When neutral V_Zn (site 2 of 3) in Al₂Zn₃O₆ (R3m) (44-site supercell) is calculated with r2SCAN+rVV10, the calculated largest gap near E_F is 2.286 eV and the calculated occupied-unoccupied gap is 0.000 eV. When Cd_Si (site 2 of 2) in alpha-Si₃N₄ (1 out of 12) is calculated with DSH (remark: doubtful: the moment doesn't fit the electron count, so bands are partly filled on this k-mesh), the calculated largest gap near E_F is 4.284 eV, the calculated occupied-unoccupied gap is 0.000 eV, the net spin magnetic moment per cell is 1 μ_B and the largest on-site spin moment is 0.295 μ_B. In the lab, undoped Si3N4 (P31c) shows an optical gap of 5.6 eV (powder, diffuse reflectance edge). We ran HISS on S_Se (site 1 of 2) in ZnCd₃Se₂Te₂ (R3m) (1 out of 8) and found that its calculated largest gap near E_F is 1.412 eV and its calculated occupied-unoccupied gap is 1.412 eV. When neutral V_H (site 2 of 4) in alpha′-AlH₃ (72-site supercell) is calculated with TPSSh, the calculated largest gap near E_F is 1.701 eV, the calculated occupied-unoccupied gap is 1.619 eV, the net spin magnetic moment per cell is 1 μ_B and the largest on-site spin moment is 0.088 μ_B. When undoped AlH3 (R-3c) is measured, the optical gap is 3.72 eV (powder, UV-vis diffuse reflectance absorption edge). We ran HSE on Si_Al (site 3 of 6) in Al₃GaN₃P (Cm) (1 out of 12) and found that its calculated largest gap near E_F is 0.290 eV and its calculated occupied-unoccupied gap is 0.000 eV. We ran HSE12 on Zn₅Cd₂Te₇ (R3m) and found that its calculated largest gap near E_F is 2.085 eV and its calculated occupied-unoccupied gap is 2.085 eV. We ran HSE on Ga_In (site 4 of 4) in AlIn₄AsSb₄ (P1) (1 out of 12) and found that its calculated largest gap near E_F is 0.533 eV and its calculated occupied-unoccupied gap is 0.533 eV. When In_Al (site 2 of 2) in Al₆GaP₇ (R3) (1 out of 12) is calculated with GGA-PBEsol, the calculated largest gap near E_F is 1.474 eV and the calculated occupied-unoccupied gap is 1.474 eV.